Simulation summary

Compound	Space group	System	Functional	Remark	Result	expt.
tetragonal CuNa4KO2Se	P4/mmm, No. 123	-	MACE-MPA-0+D3(BJ) (machine-learned potential)	-	min. optical phonon freq. at Γ (imag. as negative) 46.85 cm-1	-
tetragonal Hf2Ge	I4/mcm, No. 140	under uniaxial strain of +1% in the [110] direction	HSE06	-	electronic density of states near the Fermi level (within about 0.2 eV) 0.338 states/eV per atom; strain energy per atom 1.137 meV per atom; uniaxial stress (tension positive) 2.106 GPa	-
hexagonal CuLuSi	P63mc, No. 186	+1% isotropic strain within the (0001) plane	LDA	-	volume 16.3 A^3/atom	unstrained CuLuSi (P63/mmc): volume 17.33 Å³/atom (diffraction)
MgCN2	R-3m	+2% biaxial strain in the (11-20) plane, other dimensions held	PBEsol	-	strain energy per atom 7.880 meV per atom; average in-plane stress (tensile positive) 5.898 GPa	-
δ-tungsten mononitride	-	-	PET-OMat-S (machine-learned potential)	without LO-TO splitting	highest Γ-point phonon frequency 387 cm-1	-
Cd6TeSe5	Cm	-	bond-order (force field)	-	volume 28.5 A^3/atom	-
rhombohedral Li2KSb	R3m, No. 160	-	LDA	-	conduction-band effective mass 0.18 m_e	-
Sc3Ge	Pm-3m	-	r2SCAN	-	calculated band gap E_g 0.00 eV	-
YMn2Si2	Fmmm	-	HISS	-	magnetization M 1.60 μB/atom	-
orthorhombic Cu2PtNiSr4P4	Imm2, No. 44	-	r2SCAN	-	volume 20.8 A^3/atom	-
hexagonal disodium disulfide	P-6m2, No. 187	-	TASK	-	calculated band gap E_g 1.69 eV	-
orthorhombic ZrHfFe2Mn2Si4	C222, No. 21	under +3.6% shear between [010] and [001]	r2SCAN+rVV10	-	magnetization M 0.97 μB/atom	-
tetragonal PbTiO3	P4mm	+3% shear strain between [110] and [001]	HSE06	-	average nearest-neighbor distance 1.958 Å; smallest first-neighbour distance of titanium 1.716 Å; maximum first-shell bond length around titanium 1.990 Å	-
Sc2SeS2	Pm	-	r2SCAN	-	mean nearest-neighbour (NN) distance of selenium for a coordination number of 3 2.699 Å; mean nearest-neighbour (NN) distance of sulfur for a coordination number of 3 2.543 Å	-
CsNaCdSe2	I-4m2	-	HSE06	-	calculated band gap E_g 2.24 eV	-
hexagonal LiSrSb	P-6m2, No. 187	lattice fixed to that of SrLiBi	HSE06	-	calculated band gap E_g 0.83 eV	-
Ca6MgCd3Al2	I4mm	-	r2SCAN	-	calculated density 3.298 g/cm3; average nearest-neighbor distance 3.268 Å; unit-cell parameter a 5.368 Å; c-axis lattice parameter 22.92 Å; mean nearest-neighbour (NN) distance of magnesium for a coordination number of 14 3.547 Å; mean nearest-neighbour (NN) distance of cadmium for a coordination number of 14 3.526 Å	-
tetragonal AlNb2Hf	P4/mmm, No. 123	-	HSE06	-	calculated band gap E_g 0.00 eV	-
orthorhombic HfSc2Se4	Cmmm, No. 65	lattice fixed to that of Sc2HfS4	PBEsol	-	min. optical phonon freq. at Γ (imag. as negative) 86.09 cm-1	-
monoclinic Sc2YLa3Se3S3	Cm, No. 8	-	r2SCAN	-	calculated density 5.484 g/cm3; average nearest-neighbor distance 2.742 Å; unit-cell parameter a 6.925 Å; unit-cell edge length b 11.99 Å; c-axis lattice parameter 7.156 Å; conventional unit cell angle β 108.8 deg	-
monoclinic Ra4S3O	C2/m, No. 12	-	PBEsol	-	formation enthalpy -1.97 eV atom⁻¹	-
SrAl2S4	I422	-	PBEsol	-	volume 22.8 A^3/atom	-
monoclinic TlPS2Se2	C2, No. 5	-	PBEsol	without LO-TO splitting	highest Γ-point phonon frequency 540 cm-1	-
Ag4TiTeS3	Cm	-	HSE06	-	calculated band gap E_g 2.02 eV	-
tetragonal GaIr2TiLa	I-4m2, No. 119	-	PBEsol	-	volume 18.9 A^3/atom	-
tetragonal AlZrAu2	P4/mmm, No. 123	-	PBEsol	-	electrical resistivity at 300 K 18.4 μΩ-cm	-
BaCdCu2Zn	I-4m2	-	SevenNet-l3i5 (machine-learned potential)	without LO-TO splitting	highest Γ-point phonon frequency 137 cm-1	-
tetragonal ordered ZnS0.5Se0.5	P-4m2, No. 115	P = 3 GPa	HSE06	-	calculated direct band gap 2.863 eV	-
tetragonal ZnCs2SiTe4	I-42m, No. 121	-	PBEsol	-	B_0 19 GPa	-
Cu2HgSnS2Se2	Fmm2	-	PET-OMAD-S (machine-learned potential)	-	min. optical phonon freq. at Γ (imag. as negative) 37.46 cm-1; direction-averaged lattice contribution to the thermal conductivity at room temperature 1.797 W/m-K; mean phonon thermal conductivity κ_ph at room temperature, excluding phonon-isotope scattering 1.808 W/m-K	-
orthorhombic Mg2Sn2S3Se	Pmm2, No. 25	-	r2SCAN+SOC	-	conduction-band effective mass 0.48 m_e	-
tetragonal ordered Ba2Sb0.5P0.5	P4/mmm, No. 123	lattice fixed to that of Ba4AsP	r2SCAN	-	average nearest-neighbor distance 3.299 Å; mean distance between the antimony site and the 8 closest atoms 3.465 Å	-